Computed values

Sr substituting for Ba in BaTeS3 [Pnma] (12.5% Sr) was studied in DFT-PBEsol, where its theoretical max. energy gap near EF equals 1.726 eV and its theoretical energy separation between the highest filled and lowest empty states equals 1.726 eV.
Na(Ag) in AgCNO [#63] (Na doping level: 8.33%) was studied in HSE06+D3(BJ), where its theoretical max. energy gap near EF equals 3.721 eV and its theoretical energy separation between the highest filled and lowest empty states equals 3.721 eV. When undoped AgCNO (Cmcm) is measured, the optical gap is 4.0 eV (optical).
Within r2SCAN+SOC, chalcopyrite CdP₂Sn [#122] is found to have a theoretical max. energy gap near EF of 0.781 eV and a theoretical energy separation between the highest filled and lowest empty states of 0.781 eV. As measured, it has a band gap of 1.14 eV.
Within DFT-HSE06, Se substituting for Si in chalcopyrite MgSiAs2 [I-42d] (1 in 8) is found to have a theoretical max. energy gap near EF of 0.684 eV and a theoretical energy separation between the highest filled and lowest empty states of 0.684 eV. Experiment gives undoped MgSiAs2 (I-42d) a band gap of 1.83 eV.